Simulation summary

* InGaNSb (space group R3m), -1.6% uniaxial strain along [0001]: DFT (PBEsol) density of states within about 0.2 eV of the Fermi level 0.214 states/eV per atom, uniaxial stress, positive in tension -1.722 GPa
* LiMn5O7F (space group R3m): r2SCAN meta-GGA largest spin moment on one atom 4.400 μB
* rutile VO2 (space group P42/mnm): PBE+U density of states within about 0.2 eV of the Fermi level 0.599 states/eV per atom, spin polarisation near the Fermi level 100 %, largest spin moment on one atom 1.174 μB
* antifluorite Rb2Te (space group Fm-3m): PBE0 calculated smallest direct gap 3.406 eV
* BiSb3SeTe5 (space group R3m), +0.75% shear deformation between [100] and [010]: PBE+D3(BJ) mean distance to the nearest neighbour 3.005 Å, shortest distance from Bi to its first shell of neighbours 2.892 Å, longest distance from Bi to its first shell of neighbours 3.215 Å
* chromium(VI) oxide (CrO3) (space group Ama2), under uniaxial strain of +3% in the [100] direction, other dimensions fixed: PBE+D3(BJ) energy relative to the unstrained cell 3.324 meV/atom, uniaxial stress, positive in tension 2.819 GPa
* PtPdSi2 (space group Pmn21), +0.8% uniaxial strain along [100]: DFT (PBEsol) longest distance from Pd to its first shell of neighbours 2.895 Å, mean transverse strain -0.309 %
* W2PtNi (space group Pmmm), +1.5% isotropic strain within the (001) plane: r2SCAN meta-GGA (remark: without LO-TO splitting) highest zone-center phonon 230 cm⁻¹
* SnGe (space group Pmma), -1.6% uniaxial strain along [100]: GFN1-xTB (tight binding) volume 28.2 Å³ per atom
* Li3Ag2F5 (space group Immm), -1.6% isotropic strain within the (001) plane: DFT (PBEsol) volume 10.3 Å³ per atom
* NiAg2Al5 (space group Pmm2), -2.4% isotropic strain within the (001) plane: MACE-MPA-0 (machine-learned potential) energy relative to the unstrained cell 5.387 meV/atom, mean in-plane stress, positive in tension -2.133 GPa
* Mn3Pt3Ni2 (space group P4mm): rSCAN (remark: not the ground state) magnetic moment 1.77 μB per atom
* BST 50/50 (BaSrTi2O6) (space group P4/mmm), -0.5% axial strain in the [001] direction: rigid-ion Morse (force field) volume 12.4 Å³ per atom
* Tl3ClBr2 (space group P-6m2): DFT (PBE) electron effective mass 0.29 electron masses
* dolomite CaMgC2O6: DFT (PBEsol) static dielectric constant 7.8; vs experiment: static permittivity 8 (dolomite)
* TiMoN2 (space group P-6m2): DFT (PBE) formation energy -0.93 eV per atom
* tungsten disulphide (WS2), freestanding sheet: revPBE (remark: without LO-TO splitting) highest zone-center phonon 423 cm⁻¹
* Sr2NiTeO6 (space group I4/m), under uniaxial strain of +1% in the [001] direction, other dimensions fixed: r2SCAN meta-GGA (remark: not the ground state) mean distance to the nearest neighbour 2.075 Å, shortest distance from Sr to its first shell of neighbours 2.599 Å, longest distance from Sr to its first shell of neighbours 2.776 Å
* W3Re (space group Immm), -1.6% uniaxial strain along [010]: r2SCAN meta-GGA calculated band gap 0.00 eV; vs experiment: unstrained W3Re (A15, Pm-3n): band gap 0 eV (a metal, no gap)
* Ca2ZrTiO6 (space group P4mm): rigid-ion Morse (force field) (remark: doubtful: it relaxed to a cell whose proportions differ from the given one's by over 8%; without LO-TO splitting) highest zone-center phonon 1016 cm⁻¹
* zinc telluride (ZnTe): GW (G₀W₀@PBE) calculated smallest direct gap 2.070 eV; vs experiment: band gap 2.26 eV (bulk)
* Al3PAs2 (space group P3m1): PW91 electron effective mass 0.33 electron masses
* In2O3 (space group Pnma): MACE-MPA-0 (machine-learned potential) energy relative to the Ia-3 structure 218.9 meV/atom
* LiCuF2 (space group P4/mmm): r²SCAN+rVV10 calculated band gap 0.00 eV
* Sn4AsF4Cl (space group Cm), +2% isotropic strain within the (010) plane: rev-vdW-DF2 volume 21.8 Å³ per atom
* cerium monoxide (CeO) (space group Fm-3m): DFT (PBEsol) (remark: without LO-TO splitting) highest zone-center phonon 377 cm⁻¹
* ordered MoS1.5Te0.5 (space group P3m1), -3% isotropic strain within the (0001) plane: r²SCAN+D3(BJ) lattice constant a 3.157 Å, lattice constant c 12.91 Å, density 6.194 g/cm³, mean distance to the nearest neighbour 2.440 Å, shortest distance from Mo to its first shell of neighbours 2.379 Å, longest distance from Mo to its first shell of neighbours 2.690 Å
* CaZrO2Se (space group P4/mmm): MACE-MPA-0 (machine-learned potential) elastic constant C44 25.19 GPa, Poisson's ratio (Hill average) 0.288, longitudinal speed of sound in a polycrystal 6.209 km/s, transverse speed of sound in a polycrystal 3.386 km/s, elastic Debye temperature 420.6 K
* Al2NAs (space group P-4m2): DFT (PBEsol) density of states within about 0.2 eV of the Fermi level 0.249 states/eV per atom, mean Fermi velocity 5.268 10⁵ m/s
* InAlN2 (space group P3m1): DFT (PBE) lowest optical phonon at the zone centre (negative if imaginary) 66.74 cm⁻¹
* alpha-trimagnesium diantimonide, cell parameters taken from Mg3Bi2: DFT-LDA elastic constant C44 10.12 GPa, Poisson's ratio (Hill average) 0.331, longitudinal speed of sound in a polycrystal 3.676 km/s, transverse speed of sound in a polycrystal 1.847 km/s, elastic Debye temperature 205.1 K; vs experiment: unstrained Mg3Sb2 (P-3m1): longitudinal speed of sound 3.79 km/s, transverse speed of sound 1.98 km/s, Debye temperature 241 K (single crystal, calorimetric, T^3 term of low-temperature heat capacity)
* Sr2TiCrO6 (space group P4/mmm), -0.75% biaxial strain in the (001) plane: DFT (PBE) lattice constant a 3.861 Å, lattice constant c 7.850 Å, density 5.265 g/cm³, mean distance to the nearest neighbour 2.091 Å, shortest distance from Cr to its first shell of neighbours 1.931 Å, longest distance from Cr to its first shell of neighbours 1.935 Å